| crystal | space group | system | theory | remark | result | experimental value |
|---|---|---|---|---|---|---|
| PtLaAl | P4/nmm | - | DFT-HSE06 | - | electronic DOS in a window of about ±0.2 eV centered on the Fermi energy 0.515 states/eV per atom | - |
| Zn3Al | R-3m | -1.5% (0001) biaxial strain | DFT-HSE06 | doubtful: it relaxed to a cell whose proportions differ from the given one's by over 8% | average volume per atom 16 Å³/atom | - |
| AlGa2AuBa | I-4m2 | - | optPBE-vdW | - | E_f -0.5 eV per atom | - |
| Be4ZrTi | Immm | - | DFT-r2SCAN | without LO-TO splitting | highest phonon wavenumber at q = 0 (without LO–TO splitting) 636 1/cm | - |
| IrLaNaSr2 | P4/mmm | - | DFT-HSE06 | - | theoretical band gap Eg 0.0 eV | - |
| chalcopyrite ZnGeAs2 | I-42d | -2% uniaxial strain parallel to [100] | DFT-HSE06 | - | theoretical smallest direct gap 0.997 eV; ΔE vs. the undeformed cell 2.224 meV/atom; σ (uniaxial, tension positive) -1.536 GPa | unstrained ZnGeAs2 (I-42d): band gap 1.15 eV |
| Mg2PdNi | P4/mmm | - | HISS | - | average volume per atom 15 Å³/atom | - |
| BiTeF | P63mc | -1% biaxial strain in the (0001) plane | DFT-r2SCAN | without LO-TO splitting | highest phonon wavenumber at q = 0 (without LO–TO splitting) 218 1/cm | - |
| SnMg3K2P4 | C222 | - | SCAN | doubtful: it includes the strain energy of another functional's geometry | E_f -0.6 eV per atom | - |
| ordered Ba0.5Ca0.5N2 | C2 | - | PET-OMat-S (machine-learned potential) | - | average volume per atom 16 Å³/atom | - |
| ThNa2Sb2 | P-3m1 | - | r²SCAN+D3(BJ)-ATM+SOC | - | theoretical smallest direct gap 1.376 eV | - |
| BaPt2Sn2 | I4/mmm | - | DFT-HSE06 | without LO-TO splitting | highest phonon wavenumber at q = 0 (without LO–TO splitting) 173 1/cm | - |
| SnI4 | P-43m | - | r²SCAN+D3(BJ) | - | average volume per atom 47 Å³/atom | SnI4 (Pa-3): volume 46.07 Å³/atom (diffraction) |
| ZnHgBe2Te4 | Cm | - | DFT-HSE06 | - | average volume per atom 27 Å³/atom | - |
| ordered Mg0.5Zn0.5Se | P3m1 | - | WC | - | theoretical smallest direct gap 1.670 eV | - |
| Sn3TiC4 | P3m1 | - | DFT-r2SCAN | - | mh* (harmonic average over directions) 0.438 m0 | - |
| Cs3PS3 | R3m | +1.5% strain along the [1-100] axis, no transverse cell relaxation | DD-RSH-CAM | - | theoretical smallest direct gap 4.450 eV | - |
| AuGeAs2 | C2/m | pressurized to 10 GPa | AM05 | - | electronic DOS in a window of about ±0.2 eV centered on the Fermi energy 0.334 states/eV per atom; mean Fermi speed 9.415 10⁵ m/s | - |
| BiZrLi | P4/nmm | in the ScZrBi lattice | WC | - | electronic DOS in a window of about ±0.2 eV centered on the Fermi energy 1.038 states/eV per atom | - |
| Ga2Cu2Se3S | C2 | - | PET-OMat-S+D3(BJ) (machine-learned potential) | - | lowest optical phonon frequency at Γ (imaginary shown as negative) 55.05 1/cm | - |
| PtWZr6 | I4/mmm | -1.6% uniaxial strain parallel to [110] | DFT-r2SCAN | - | average volume per atom 21 Å³/atom | - |
| Pt2LaMgP2 | P-3m1 | in the MgLaNi2P2 lattice | DFT-PBEsol | - | electronic DOS in a window of about ±0.2 eV centered on the Fermi energy 0.362 states/eV per atom | - |
| Al6AsSb5 | P3m1 | in the Ga6AsSb5 lattice | DFT-PBEsol | - | theoretical smallest direct gap 0.463 eV | - |
| CdGaInO4 | R3m | in the InGaZnO4 lattice | PBEsol+D3(BJ) | - | theoretical band gap Eg 1.0 eV | - |
| wurtzite ZnS | P6_3mc | [0001]–[11-20] shear strain: +1.5% | DFT-HSE06 | - | theoretical band gap Eg 3.4 eV | unstrained ZnS (2H, P63mc): band gap 3.91 eV (2 K, gap at Gamma) |
| Co5Ta3 | Cmmm | - | DFT-r2SCAN | - | electronic DOS in a window of about ±0.4 eV centered on the Fermi energy 0.864 states/eV per atom; highest Γ-point phonon frequency of the simulation cell 242.9 1/cm | - |
| Mg2Ti3 | R-3m | biaxially strained by -2.4% in the (0001) plane, cell otherwise fixed | WC | - | electronic DOS in a window of about ±0.2 eV centered on the Fermi energy 1.269 states/eV per atom; spin polarization near the Fermi level 2.41 %; maximum site-projected spin moment 0.683 Bohr magnetons | - |
| Mg2CaLa3 | P4/mmm | - | DFT-PBEsol | - | intrinsic resistivity at 300 K 56 μΩ-cm | - |
| SrSe4 | Cmmm | - | DFT-PBEsol | - | lowest optical phonon frequency at Γ (imaginary shown as negative) -33.60 1/cm | - |
| RbLiZnTe2 | P3m1 | - | DFT-PBEsol | - | me* 0.13 m0 | - |
| Mg4PbS3Se2 | C2/m | - | DFT (LDA) | doubtful: it includes the strain energy of another functional's geometry | E_f -1.2 eV per atom | - |
| MoVNb2 | Fm-3m | - | DFT-HSE06 | - | lowest optical phonon frequency at Γ (imaginary shown as negative) 206.3 1/cm | - |